First-principles data

Ga₃SbSe₄Te₂ [No. 8], -0.8% uniaxial strain along [100]; DFT-r2SCAN; V/N 30 Å³/atom
PtPd2Se6 [C2/m]; r2SCAN+rVV10; V/N 20 Å³/atom
Ta2CN [P4/mmm]; MACE-MPA-0 (machine-learned potential); V/N 11 Å³/atom
Cd5Se2Te3 [Immm]; DFT-PBEsol; V/N 25 Å³/atom
AgIr₆Rh [No. 123]; DFT-HSE06; V/N 14 Å³/atom
LaOScTe₂ [No. 129]; DFT-r2SCAN; V/N 26 Å³/atom
Pb3SnSeSTe2 [Pm], Pm order with 20% unlike pairs; DFT-PBEsol; V/N 30 Å³/atom
SrAsF [Cmcm]; DFT-PBEsol; V/N 20 Å³/atom
Sn2LaTaO6 [R-3]; DFT-PBEsol; V/N 15 Å³/atom
Pt3In [I4/mmm]; SOGGA; V/N 16 Å³/atom; vs experiment: Pt3In (Pm-3m): volume 15.86 Å³/atom (diffraction)
BiIn₄ [No. 164]; OFR2; V/N 27 Å³/atom
Mo₃ReS₆Te₂ [No. 8], at 6 GPa; r2SCAN+D3(BJ); V/N 18 Å³/atom